Simulation summary

When C3 Si1 (Pmma, No. 51) is calculated with GFN1-xTB (tight binding), the cell volume per atom is 8.2 Å^3/atom. When Al2 Ni1 Pt1 (P4/mmm, No. 123) is calculated with vdW-DF, the cell volume per atom is 14.1 Å^3/atom. We ran r2SCAN on Al1 Ga6 N6 Sb1 (R3m, No. 160) and found that its cell volume per atom is 13.6 Å^3/atom. We ran PBEsol on Al3 Co1 Hf1 Ni2 Zr2 (Amm2, No. 38) and found that its cell volume per atom is 15.4 Å^3/atom. When Ag1 Ga5 In1 (P4/mmm, No. 123) (biaxially strained by +1.2% in the (110) plane) is calculated with PBEsol, the cell volume per atom is 19.6 Å^3/atom. When In2 N1 P1 (R3m, No. 160) (external pressure of 8 GPa) is calculated with vdW-DF3-opt2, the cell volume per atom is 18.9 Å^3/atom. We ran PBEsol on Zn2Ge2PAs3 (Fmm2) and found that its cell volume per atom is 21.7 Å^3/atom. When Hg1 La1 S1 Sb1 (R-3m, No. 166) (biaxially strained by -3.6% in the (0001) plane) is calculated with PET-OMat-S+D3(BJ) (machine-learned potential), the cell volume per atom is 26.9 Å^3/atom. When C4H2N4S4 (C2/c) at ambient pressure is measured, the volume is 15.05 Å³/atom (291 K, diffraction). We ran HSE06+D3 on C4H2N4S4 (C2/c, No. 15) (external pressure of 3 GPa) and found that its cell volume per atom is 12.6 Å^3/atom. Measurements on C6H10Cl4N4Pt (P-1) at ambient pressure find a volume of 12.15 Å³/atom (293 K, diffraction). We ran r2SCAN+D3(BJ)-ATM on C6H10Cl4N4Pt (P-1, No. 2) (external pressure of 6 GPa) and found that its cell volume per atom is 10.0 Å^3/atom. When Au7 W1 (Fm-3m, No. 225) is calculated with r2SCAN, the cell volume per atom is 17.3 Å^3/atom. When Cd3 N6 W2 (I4/mmm, No. 139) is calculated with PBEsol, the cell volume per atom is 13.1 Å^3/atom.